A neutral In vacancy in Nb2InC MAX phase (space group P63/mmc) (32-atom cell, from the pure elements) was studied in DFT-PBE, where its ΔEf equals 2.05 eV.

Experimentally, ZrNi (Cmcm) has a volume of 16.65 Å³/atom (diffraction). Within MACE-MPA-0 (machine-learned potential), CrB-type ZrNi is found to have a volume of 16.8 Å^3/atom.

Hf₂Ni₂Al (space group #127) was studied in MACE-MPA-0 (machine-learned potential), where its volume equals 16.2 Å^3/atom.

When InTe (I4/mcm) is measured, the density is 6.29 g/cm³ (298 K). InTe (space group #187) was studied in r2SCAN+D3(BJ), where its length of lattice vector a equals 4.318 Å, its c-axis length equals 17.83 Å, its density equals 5.594 g/cc, its average nearest-neighbor distance equals 2.814 Å and its average spacing between neighboring layers equals 8.914 Å.